formula, space group, system, expt., method, remark, result
B2 CoAl, -, uniaxially strained by +2% along [111], -, PBE, -, volume 11.7 Å³ per atom
Ru2CoCu, Pmm2, -, -, PBEsol, -, calculated band gap 0.00 eV
LiTaO3, R-3c, -, -, PBE, without LO-TO splitting, top optical phonon 884 cm⁻¹
AlNbAs2Br2, -, "ultrathin sheet, ε_biax = +1.6% in plane", -, PBE, doubtful, ionization potential 5.64 eV
VAu4, I4/m, -, -, PBE, not the ground state, calculated band gap 0.00 eV
ReRu, R-3m, -, -, RPBE, -, density of states within about 0.2 eV of the Fermi level 0.982 states/eV per atom; mean Fermi velocity 5.681 10⁵ m/s
Ni3Cu3Sb2, Pmm2, -, -, r²SCAN, -, density of states within about 0.2 eV of the Fermi level 0.498 states/eV per atom
ordered Sc0.75Ga0.25N, P4/mmm, -, -, PET-OMat-S (machine-learned potential), -, shear modulus (Hill average) 135.3 GPa; Young's modulus (Hill average) 327.9 GPa; elastic constant C11 386.7 GPa; elastic constant C12 57.03 GPa; elastic constant C13 121.9 GPa; elastic constant C33 334.0 GPa
MgHfO3, Cmce, -, -, SevenNet-0 (machine-learned potential), -, volume 12.4 Å³ per atom
YSc2InN4, Pmmm, +1% (100) biaxial strain, -, MACE-MPA-0 (machine-learned potential), -, "energy relative to the unstrained cell 3.030 meV/atom; mean in-plane stress, positive in tension 3.757 GPa"
ScGaAl2N4, Cm, +1.6% (010) biaxial strain, -, PBE, without LO-TO splitting, top optical phonon 680 cm⁻¹
γ-H2CdO2, -, "+2% strain along the [100] axis, no transverse cell relaxation", -, LDA, -, "energy relative to the unstrained cell 0.794 meV/atom; uniaxial stress, positive in tension 1.890 GPa"
BaFe2P2, I4/mmm, -, -, PBEsol, -, "density of states within about 0.2 eV of the Fermi level 0.502 states/eV per atom; Drude plasma energy (mean over directions) 3.008 eV; Drude plasma energy (in the basal plane) 3.257 eV; Drude plasma energy (along c) 2.437 eV; resistivity times mean free path, ρλ (mean over directions) 19.50 10⁻¹⁶ Ω m²; resistivity times mean free path, ρλ (in the basal plane) 17.03 10⁻¹⁶ Ω m²"
Pb2HfTiO6, P4/mmm, -, -, PBEsol, doubtful, volume 13.1 Å³ per atom
Fe4CoPd5, P4/mmm, -, -, LDA, -, density of states within about 0.2 eV of the Fermi level 0.829 states/eV per atom; spin polarisation near the Fermi level -62.62 %; largest spin moment on one atom 2.803 μB
Ti2STe2Se, -, "ultrathin sheet, ε_biax = +0.5% in plane", -, revPBE, -, work function 4.87 eV
HgIn2S4, I-4, -, -, PET-OMat-S (machine-learned potential), -, shear modulus (Hill average) 15.56 GPa; Young's modulus (Hill average) 39.20 GPa; elastic constant C11 38.04 GPa; elastic constant C12 20.32 GPa; elastic constant C13 21.80 GPa; elastic constant C33 41.38 GPa
Pb2TiSnO6, Pmm2, +1.5% (001) biaxial strain, -, LDA, -, calculated band gap 2.04 eV
K5NiP2, P6_3/mmc, -, -, PBE, -, net moment 0.13 μB per atom
ZnAl2PbO6, P-6m2, cell parameters taken from ZnSc2PbO6, -, PBE, -, mean distance to the nearest neighbour 2.084 Å; mean distance from the Al site to its 7 nearest neighbours 2.277 Å
Bi3P4, -, "sheet, on the lattice of Bi3Se4", -, LDA, -, mean distance to the nearest neighbour 2.791 Å; height between the outermost atoms 8.854 Å; mean distance from the P site to its first shell of neighbours 2.871 Å
L12 Pt3Sn, Pm-3m, -, volume = 16.00 Å³/atom (diffraction), SCAN, -, volume 15.8 Å³ per atom
ZrSnSe4, -, "ultrathin sheet, +1% in-plane uniaxial strain perpendicular to the shortest lattice vector", -, PBE, -, work function 5.82 eV
PtPd2Ni5Si8, Pm, -1.5% (100) biaxial strain, -, PBEsol, -, volume 12.7 Å³ per atom
Sb2ScAlO6, Pmm2, cell parameters taken from Sb2TiAlO6, -, rev-vdW-DF2, -, calculated band gap 0.79 eV
ordered Mo0.5W0.5O3, P4mm, -, -, PBE, -, energy of formation -2.04 eV per atom
Ti3VC2N2, R3m, -, -, PBEsol, -, volume 9.3 Å³ per atom
K2Sr2Si2O7, P-3, -, -, SevenNet-0 (machine-learned potential), -, energy of formation -2.57 eV per atom
CuAlO2, P6_3/mmc, cell parameters taken from CuGaO2, -, HSE06, -, calculated smallest direct gap 4.171 eV
Mn2AsPSe6, -, ultrathin sheet, -, HSE03, -, largest spin moment on one atom 4.167 μB
Ca5As3H, P63/mcm, -, -, LDA, doubtful: the gap is so narrow that the bands may be inverted, hole mass (harmonic mean over directions) 0.163 m_e
LiCuInS3, Imm2, at 3 GPa, -, PBE, -, volume 18.3 Å³ per atom